DFT results

With PET-OMAD-S (machine-learned potential), we obtain for CaMgSn in P63mc an average volume per atom of 25.9 Å³/atom. When CaMgSn (Pnma) is measured, the volume is 26.68 Å³/atom (diffraction).
With HLE17, we obtain for Pb3SnS3Se in R3m (remark: doubtful) a directional harmonic mean hole mass ⟨1/m_h*⟩⁻¹ of 0.196 mₑ.
With DFT (PBEsol), we obtain for trigonal In₄Al₂PBi₅ in P3m1, no. 156 an average volume per atom of 33.7 Å³/atom.
With optB88-vdW, we obtain for monoclinic MoTiSiGe₃ in C2, no. 5 (-1.5% biaxial strain in the (010) plane) a density of electronic states g(E) within roughly 0.2 eV on either side of the Fermi level of 0.391 states/eV per atom and a mean in-plane stress σ_∥ (positive = tensile) of -4.493 GPa.
With DFT (PBEsol), we obtain for monoclinic KNaMg₂Sn₄O₁₀F₂ in C2/m, no. 12 a m_e* of 0.42 mₑ.
Calculations on monoclinic In₂O₃ in C2/m, no. 12 with r2SCAN meta-GGA yield a crystal density of 7.531 g/cc, a ⟨d_NN⟩ of 2.135 Å, an a of 13.68 Å, a b of 3.300 Å, a length of lattice vector c of 8.298 Å and a β (conventional cell) of 101.5 °. In the lab, In2O3 (cubic, Ia-3) shows a density of 7.18 g/cm³ (298 K).
Calculations on cubic antiperovskite Ca₃AuN (-1.2% uniaxial strain along [001]) with DFT (PBEsol) yield a min. optical phonon freq. at Γ (imag. as negative) of 72.45 cm-1.
Calculations on rhombohedral Ca₃Sb₂S₄Te₂ in R3̄m, no. 166 with rVV10 (remark: without LO-TO splitting) yield a top zone-centre optical mode of 300 cm-1.
With HSE06 hybrid DFT, we obtain for tetragonal YMn₂Ga₂C in P4/mmm, no. 123 a net spin moment of 0.98 μ_B/atom.
With AM05, we obtain for orthorhombic Ca₃MgC₈ in Immm, no. 71 (remark: doubtful) a directional harmonic mean hole mass ⟨1/m_h*⟩⁻¹ of 1.382 mₑ.
With HSE06 hybrid DFT, we obtain for tetragonal Sc₈Zr₂ZnHg in I4/mmm, no. 139 (-1% uniaxial strain along [110]) a calculated band gap E_g of 0.00 eV.
With MACE-MPA-0 (machine-learned potential), we obtain for monoclinic Pb₄Zn₂S₃Se₃ in C2/m, no. 12 an E_form of -0.51 eV/atom.